Calculated properties

ZnIn2SnN4 (I-4) by DFT-PBEsol (remark: without LO-TO splitting) → ω_max(Γ) 606 cm-1
LaZnPN (R3m, rhombohedral) by MACE-MPA-0 (machine-learned potential) (remark: doubtful: it relaxed to a cell whose proportions differ from the given one's by over 8%; without LO-TO splitting) → ω_max(Γ) 486 cm-1
cobalt monosilicide (Immm, orthorhombic), +2.25% shear deformation between [010] and [001] by DFT (r2SCAN) (remark: without LO-TO splitting) → ω_max(Γ) 534 cm-1; vs lab value: unstrained CoSi (B20 cubic, P213): highest zone-centre phonon = 423.4 cm⁻¹ (single crystal, 40 K, inelastic neutron scattering)
Ta5Pd2 (I4/mmm, tetragonal), +2.4% equibiaxial strain in (001) by EAM (force field) (remark: without LO-TO splitting) → ω_max(Γ) 155 cm-1